crystal, space group, method, remark, heat of formation [eV/atom], expt.
Ba2ZrTiO6, Pmm2, DFT-PBE, doubtful: it includes the strain energy of another functional's geometry, -3.16, -
Sr3Zr2O7, I4/mmm, DFT (r2SCAN), doubtful: it includes the strain energy of another functional's geometry, -3.50, -
PbGeSi2O8, P3m1, SCAN, doubtful: it includes the strain energy of another functional's geometry, -1.87, -
ordered Y3Sc0.5Al0.5N4, R-3m, DFT (r2SCAN), -, -1.87, -
3R-MoTe2, R3m, rev-vdW-DF2, -, -0.25, "MoTe2 (P21/m): formation enthalpy = -84 kJ/mol (powder, 298.15 K, quoted from O'Hare and Hope)"
ψ-Au3In2, -, SevenNet-0 (machine-learned potential), -, -0.18, -
CdHf2, I4/mmm, SevenNet-l3i5 (machine-learned potential), -, -0.09, -
AlGa2N3, I-4m2, DFT-PBE, -, -0.77, -
Bi2Sb2Se3Te3, Cm, PET-OMat-S+D3(BJ) (machine-learned potential), -, -0.18, -
O6SnSr2Ti, I4/m, DFT (r2SCAN), doubtful: it includes the strain energy of another functional's geometry, -3.00, -
CoLiNbO4, P4322, PBE+U, -, -2.45, -
N2NiPb2, I4/mmm, PET-OMat-S (machine-learned potential), doubtful: it includes the strain energy of another functional's geometry, 0.58, -
CGeSnTi, Pmm2, DFT-PBEsol, -, 0.37, -
AlAs6B5, Amm2, MACE-MPA-0 (machine-learned potential), doubtful: it includes the strain energy of another functional's geometry, 0.48, -
Ga4P2AsSb, R3m, DFT-PBEsol, -, -0.25, -
CrSb2Zr, P-3m1, DFT-PBEsol, not the ground state, -0.29, -